Crystal; Symmetry; Case; Functional; Remark; Result; expt.
Cs₆K₇ (213̄0); P6₃/mmc; -; r²SCAN+rVV10; -; specific surface energy 0.13 J m⁻²; -
kesterite-type Cu₂ZnGeTe₄; -; Fᵢ defect; the study of a defect (r²SCAN, against HSE06's band edges); -; "defect formation energy for a midgap Fermi level, minimized over the allowed atomic chemical potentials 1.22 eV; formation energy of the interstitial with the Fermi level at midgap, referenced to the pure element -2.12 eV"; -
KHg(NO₃)Br₂; P6₃/mmc; -; r²SCAN+rVV10; -; magnetization M 0.00 μ_B/atom; -
Rb₂LiMoCl₆ (110); Fm3̄m; -; r²SCAN+U+rVV10; -; specific surface energy 0.34 J m⁻²; -
Gd6Ni12Ga4H; Im-3m; -; r²SCAN; -; "D_calc 9.21 g cm⁻³; cohesive energy 4.58 eV per atom; N(E_F) 0.526 per eV per atom"; -
BeSiAsP; Cc; -; HSE; -; cell volume per atom 17.7 A^3/atom; -
PaVO5; C2/c; -; r²SCAN; -; cell volume per atom 17.1 A^3/atom; -
α-Ta2C; P-3m1; (01-11) surface; r²SCAN; -; molecular H₂ adsorption energy (DFT, r2SCAN) -0.26 eV; -
Na₃GeTaSi₃O₁₂; Ia3̄; ion: Cu, by: interstitial, directions: 1; HSE06 (on a learned potential's structures, which DFT didn't relax again where its forces were small, with any size correction from that potential's own relaxations, and in HSE06's lattice); here with no correction for the supercell's size; copper interstitial migration energy along the most favorable pathway (HSE06) 0.857 eV; -
alpha-Mg (0001); -; -; r²SCAN+rVV10; -; WF 3.88 eV; work function 3.84 eV (hcp, (0001) face)
perovskite LaNiO₃; R3̄c; -; GGA-PBEsol; -; E_form -2.25 eV per atom; -
Zn2TeSe; P-4m2; -; r²SCAN+rVV10; -; "elongation of the equilibrium morphology 1; flatness of the equilibrium crystal shape 1.01; area fraction of the dominant facet family in the Wulff shape 67 %; mean surface energy of the equilibrium morphology 0.46 J m⁻²; formation energy of a 5 nm nanoparticle -0.560 eV per atom; sphericity of the Wulff shape 0.91"; -
chalcopyrite CuInSe₂; -; Ptᵢ defect; r²SCAN, against HSE06's band edges; -; "donor ionisation energy (E_C − E_D) 0.20 eV; depth of the defect's deepest level from the nearer band edge 0.20 eV"; -
CaZnIn; Pnma; -; r²SCAN+rVV10; -; "D_calc 5.24 g cm⁻³; decomposition energy (negative if stable) -8 meV atom⁻¹; cohesive energy 2.65 eV per atom; N(E_F) 0.36 per eV per atom"; -
Pb₂MgTeO₆ (110); Fm3̄m; -; HSE06, as a correction to r²SCAN; "about 1.2 eV less on a face of like energy; the crystal distorts in a learned potential"; "EA (HSE06) 2.76 eV; ionization energy (HSE06) 6.98 eV"; -
DyNi₄As₃; P4/mmm; -; r²SCAN; -; cell volume per atom 14.8 A^3/atom; -
Li₃CuF₆; R3̄; -; r²SCAN+U+rVV10; the magnetic order is undecided; "maximum on-site magnetic moment 1.23 μ_B; μ_0M_s 0.00 T; energy of the lowest non-ferromagnetic order relative to the ferromagnetic state -1 meV per magnetic atom"; -
PdGe₆₄; R3̄m; Hᵢ defect; the study of a defect (r²SCAN, against HSE06's band edges); -; defect formation energy for a midgap Fermi level, minimized over the allowed atomic chemical potentials 1.74 eV; -
FePd₂Au (001); P4/mmm; -; RPBE; relaxed again to a c axis 9% longer than its try's; "RPBE-calculated oxygen adsorption energy ΔE_O* 1.85 eV; CO adsorption energy using the revised PBE functional of Hammer, Hansen and Nørskov -0.85 eV; RPBE adsorption energy difference ΔE_O − ΔE_CO 2.695 eV"; -
ZrMn6GaSn5; P-6m2; -; r²SCAN; -; cell volume per atom 18.1 A^3/atom; -
GdVO₄; I4₁/a; Vac_V⁰ defect, μ_V at the V-rich limit; r²SCAN+U; -; ΔE_f 12.49 eV; -
PaTiTc2; Fm-3m; (210) surface; r²SCAN; -; specific surface energy 1.78 J m⁻²; -
ScInTe₃ (010); Cmc2₁; -; HSE06, as a correction to r²SCAN+rVV10; -; "ionization energy (HSE06) 5.32 eV; depth of the HSE06 conduction band edge below the vacuum level at the most stable surface 4.31 eV"; -
AlB2-type NbB₂; -; -; RPA on RPBE's orbitals, for r²SCAN+rVV10's lowest face; -; surface energy γ (RPA) 2.15 J m⁻²; -
Sc₅Si₃; P6₃/mcm; -; r²SCAN; -; "D_calc 3.27 g cm⁻³; decomposition energy (negative if stable) -90 meV atom⁻¹; cohesive energy 5.08 eV per atom; N(E_F) 0.60 per eV per atom"; density 3.3 g/cm³ (Mn5Si3 type)
BaIn₂Se₄; Fddd; -; r²SCAN+rVV10; -; E_form -1.25 eV per atom; -
TiO; P-62m; -; r²SCAN+rVV10; -; "D_calc 5.21 g cm⁻³; decomposition energy (negative if stable) -81 meV atom⁻¹; cohesive energy 6.75 eV per atom; N(E_F) 0.09 per eV per atom"; "TiO (phase not stated): cohesive energy 1238.8 kJ/mol (enthalpy of atomisation at 298.15 K); TiO (rock salt, Fm-3m): density 4888 kg/m³"
AgSbTe; C2/m; -; r²SCAN; -; "shear modulus 13 GPa; E 34 GPa"; -
Y₂ScNi; Pnma; -; r²SCAN; -; "shear modulus 20 GPa; E 55 GPa"; -
Mg3NiO4; Pm-3m; -; r²SCAN+U; -; "maximum on-site magnetic moment 1.65 μ_B; μ_0M_s 0.00 T; energy of the lowest non-ferromagnetic order relative to the ferromagnetic state -138 meV per magnetic atom"; -
Hf₃Zr₂N₄; C2/m; V at infinite dilution; r²SCAN; -; "V solution enthalpy 1.00 eV; E_sol(V) at the solubility limit 1.17 eV; V-induced volume change per dopant atom -4.8 Å3"; -
Li₂CaGd₃Ru₂O₁₂; P1; element: Ru; r²SCAN; -; "largest isomer shift difference Δδ between Ru-99 sites 0.12 mm/s; ⁹⁹Ru quadrupole coupling 0.57 mm/s"; -